Computed values

Compound & Symmetry & Case & Method & Remark & Result & experiment \\
\hline
SiSn & P$\bar{6}$m2 & - & PBEsol & - & arithmetic mean of the Voigt and Reuss shear moduli 37.48 GPa; E$_{VRH}$ 93.58 GPa; elastic constant C$_{11}$ 120.2 GPa; elastic constant C$_{12}$ 38.31 GPa; elastic constant C$_{13}$ 25.40 GPa; elastic constant C$_{33}$ 139.7 GPa & - \\
Cd$_3$ZnCl$_8$ (cadmium zinc chloride) & - & isolated sheet & LDA & - & a-axis length 3.669 Å; unit-cell parameter b 12.77 Å; avg. NN distance r$_{NN}$ 2.511 Å; thickness d from the bottommost to the topmost atom 2.981 Å & - \\
AlNbO4 & P-4m2 & on the lattice of ScNbO4 & PBE & doubtful & conduction-band effective mass 0.68 m₀ & - \\
Bi3SbSe6 & - & sheet, +2% uniaxial strain in its plane, at right angles to a shortest lattice vector & PBEsol & - & electron affinity 5.2 eV & - \\
Nb$_3$TiO$_8$ (niobium titanium oxide) & Cmmm & ε_[010] = -4.5%, uniaxial & PBEsol & - & average DOS within approximately ±0.4 eV of the Fermi level 0.620 states/eV per atom & - \\
Ir-Cu compound IrCu & P$\bar{6}$m2 & - & PBEsol & - & B$_0$ 267 GPa & - \\
WNb2Mo3Co7 & R3m & - & r2SCAN & - & magnetization M 0.9 Bohr magnetons per atom & - \\
BaHgPb & C2/m & +4.5% biaxial strain in the (001) plane & r2SCAN & - & E$_{strain}$ 25.18 meV atom⁻¹; ⟨σ$_∥$⟩ (tension positive) 2.524 GPa & - \\
MgZnO2 & P-4m2 & at 12 GPa & SevenNet-0+D3(BJ) (machine-learned potential) & - & cell volume per atom 11 Å³ per atom & - \\
Dy$_2$Fe$_5$Ge$_8$ (dysprosium iron germanide) & P$\bar{3}$m1 & - & PBE & - & cell volume per atom 16 Å³ per atom & - \\
Ta & I4/mmm & - & EAM (force field) & - & cell volume per atom 17 Å³ per atom & Ta (P-421m): volume 18.44 Å³/atom (295 K, diffraction) \\
Li2HfMoO6 & C2 & - & PBE & doubtful & orientationally averaged effective hole mass (harmonic average) 2.153 m₀ & - \\
CdZnSSe & P3m1 & at p = 2 GPa & LDA & - & computed E$_g$ 0.8 eV & Cd0.5Zn0.5S0.5Se0.5 (wurtzite, P63mc): band gap 2.43 eV (film, 300 K, optical transmission) \\
Ge$_8$S$_3$Se$_3$Te$_2$ & Pm & - & HSE06@PBE & - & computed lowest direct band-gap energy E$_{dir}$ 0.666 eV & - \\
Ca$_2$F$_3$Cl & R3m & - & PBEsol & - & conduction-band effective mass 0.54 m₀ & - \\
NaCrSnO$_4$ (sodium chromium tin oxide) & Imma & - & PBE+U & - & formation energy -2.2 eV per atom & - \\